We ran DFT (r2SCAN) on ordered Cs0.5K0.5CdAs [P3m1, trigonal] and found that its V/N is 35.7 Å3/atom.
When sodium gold zirconium telluride (NaAu3ZrTe4) [P-42m, tetragonal] (-3.6% biaxial strain in the (100) plane, other dimensions held) is calculated with hybrid DFT (HSE06), the nearest-neighbor distance averaged over all atoms is 2.739 Å, the minimum first-shell distance around Zr is 2.785 Å and the maximum distance from Zr to its first-shell neighbors is 3.120 Å.
When Sn3Ge5Te8 [Cm] is calculated with hybrid DFT (HSE06), the computed E_gap is 0.29 eV.
When MnBr3 [R-3] (spins alternating (10-10) planes) is calculated with hybrid DFT (HSE06), the net magnetic moment μ is 0.00 μB per atom.
We ran DFT (r2SCAN) on CsRbAgP [P21/m] (remark: doubtful) and found that its electron effective mass is 0.37 mₑ.
We ran DFT (LDA) on ordered GeS0.5Se0.5 [Pmn21, orthorhombic] (+1.6% biaxial strain in the (010) plane) (remark: doubtful: it relaxed to a cell whose proportions differ from the given one's by over 8%) and found that its computed E_gap is 0.85 eV. When unstrained GeS0.5Se0.5 (alloy, Pnma) is measured, the band gap is 1.38 eV (polarised absorption and photoreflectance).
When the Mn-Cu-Zn compound MnCuZn6 [P4/mmm, tetragonal] (+3% biaxial strain in the (001) plane, other dimensions held) is calculated with PBEsol+DMFT, the largest screened d-shell local moment in the paramagnetic phase is 2.859 Bohr magnetons and the max. instantaneous d moment is 3.102 Bohr magnetons.
When Cr2W5 [C2/m] is calculated with PBEsol+DMFT, the largest screened d-shell local moment in the paramagnetic phase is 0.122 Bohr magnetons, the max. instantaneous d moment is 1.853 Bohr magnetons and the quasiparticle mass enhancement factor m*/mb is 1.096.
When NbMo2Ge2Si4 [Fmm2] is calculated with DFT-PBEsol, the K0 is 193 GPa.
We ran DFT (r2SCAN) on lanthanum scandium aluminum oxide (LaScAl2O6) [P-3m1, trigonal] and found that its electron effective mass is 2.23 mₑ.
When C22H12S4 [P-1, triclinic] (at 4 GPa) is calculated with r²SCAN+rVV10 (remark: doubtful), the hole effective mass mh* harmonically averaged over directions is 3.332 mₑ.
When ZrGeSeTe3 [Cmc21, orthorhombic] is calculated with PET-OMat-S+D3(BJ) (machine-learned potential), the K0 is 33 GPa.
We ran rev-vdW-DF2+SOC on Ti2VS2Se4 [P3m1] and found that its near-Fermi-level density of states (DOS, window half-width ≈ 0.2 eV) is 0.413 states/eV per atom, its maximum site-projected spin moment is 0.686 Bohr magnetons and its maximum magnitude of the site-projected orbital moment is 0.017 Bohr magnetons.
When the Sc-Ni-In compound Sc4NiIn3 [P4/mmm, tetragonal] (spins ferromagnetic) is calculated with SCAN, the near-Fermi-level density of states (DOS, window half-width ≈ 0.4 eV) is 0.581 states/eV per atom, the spin polarisation in the vicinity of the Fermi level is 16.86 % and the maximum site-projected spin moment is 0.304 Bohr magnetons.
We ran DFT (r2SCAN) on ordered Sc2P0.5As0.5Bi [P2/m, monoclinic] (-1% biaxial strain in the (010) plane) and found that its V/N is 22.9 Å3/atom.
When titanium chromium phosphide (TiCrP) [P-62m, hexagonal] (+2.4% biaxial strain in the (0001) plane, other dimensions held) is calculated with PBEsol+DMFT, the largest screened d-shell local moment in the paramagnetic phase is 0.309 Bohr magnetons, the max. instantaneous d moment is 1.959 Bohr magnetons and the quasiparticle mass enhancement factor m*/mb is 1.313.
We ran TM on BaSiO3 [R-3m] (+1.5% biaxial strain in the (0001) plane, other dimensions held) and found that its electron effective mass is 0.40 mₑ.
We ran r²SCAN+D3(BJ) on C18H10Br2N2O4 [P21/c, monoclinic] (remark: doubtful: the cell's symmetry or starting geometry may have kept it from a lower structure; without LO-TO splitting) and found that its top zone-centre optical mode is 3209 1/cm.
We ran PET-OMat-S (machine-learned potential) on strontium iron copper phosphide (Sr2FeCuP2) [P-6m2, hexagonal] (remark: not the ground state) and found that its V/N is 21.0 Å3/atom.
When the Ba-La-Fe-Co compound Ba3La6Fe2Co [P-31m, trigonal] is calculated with DFT (r2SCAN), the V/N is 36.3 Å3/atom.
When ordered Hf0.5Ti0.5O2 [Cmmm, orthorhombic] (on the lattice of HfGeO4) is calculated with SevenNet-0 (machine-learned potential), the GH is 75.05 GPa, the polycrystalline Young's modulus (Hill) is 204.9 GPa, the polycrystalline Poisson's ratio ν (Hill average) is 0.365, the speed of sound (longitudinal, polycrystalline) is 7.021 km s⁻¹, the transverse elastic wave velocity in the polycrystal is 3.234 km s⁻¹ and the ΘD (elastic) is 484.9 K.
When the W-Co-Rh compound WCo4Rh4 [Cm, monoclinic] (+2% biaxial strain in the (100) plane, other dimensions held) is calculated with HSE12, the computed E_gap is 0.00 eV.
We ran DFT (r2SCAN) on CuAl2O4 spinel (+0.5% uniaxial strain along [001]) and found that its net magnetic moment μ is 0.14 μB per atom.
When Mn2Pd3Au3 [Pmmm] is calculated with HISS, the computed E_gap is 0.00 eV.
We ran DFT-PBEsol on the Nb-Cu compound Nb2Cu3 [P4/nmm, tetragonal] and found that its calculated density is 8.986 g cm⁻³, its nearest-neighbor distance averaged over all atoms is 2.582 Å, its cell parameter a is 2.724 Å, its cell length c is 18.75 Å and its ⟨dNN⟩ (Nb site, 12-fold coordination) is 2.783 Å.
We ran DFT (r2SCAN) on the Ca-Cu-Au-Sn compound CaCuAuSn2 [P-1, triclinic] and found that its calculated density is 7.839 g cm⁻³, its nearest-neighbor distance averaged over all atoms is 2.733 Å, its cell parameter a is 4.941 Å, its unit-cell parameter b is 8.788 Å and its cell length c is 10.57 Å.
We ran r²SCAN-L on magnesium tungsten oxide (Mg6WO8) [Fm-3m, cubic] and found that its computed E_gap is 0.00 eV.
When BiInOS2 [P4/nmm] is calculated with BEEF-vdW (remark: without LO-TO splitting), the top zone-centre optical mode is 452 1/cm.
We ran DFT (r2SCAN) on Ag2GeTe3 [Cmc21] (-1.5% biaxial strain in the (100) plane) and found that its energy relative to the unstrained structure is 2.936 meV per atom and its ⟨σ∥⟩ (tension positive) is -0.968 GPa.
When calcium aluminum telluride (Ca2Al2Te5) [P-3m1, trigonal] is calculated with PBEsol+D3(BJ), the V/N is 30.5 Å3/atom.
We ran PET-OMat-S (machine-learned potential) on lanthanum platinum germanide (LaPt2Ge2) [I4/mmm, tetragonal] and found that its V/N is 20.0 Å3/atom.
We ran PET-MAD-S 1.6 (machine-learned potential) on CaAgTeF [P4/nmm, tetragonal] (remark: without LO-TO splitting) and found that its top zone-centre optical mode is 268 1/cm.